Computed values

| Compound | Space group | System | Theory | Result | measured |
|---|---|---|---|---|---|
| In$_{5}$Ga$_{2}$As$_{2}$Sb$_{5}$ | R3m, No. 160 | at 2 GPa | r2SCAN | a 4.406 angstrom; c-axis lattice parameter 75.78 angstrom; density 5.757 g/cm^3; mean nearest-neighbour distance 2.652 angstrom; d$_{min}$(In–first shell) 2.613 angstrom; longest In bond length in the first coordination shell 2.812 angstrom | - |
| C10H6B2F4N4 | C2/m | at 6 GPa | HSE06+D3(BJ) | average volume per atom 8.5 Å³ per atom | C10H6B2F4N4 (C2/m) at ambient pressure: volume 10.73 Å³/atom (150 K, diffraction) |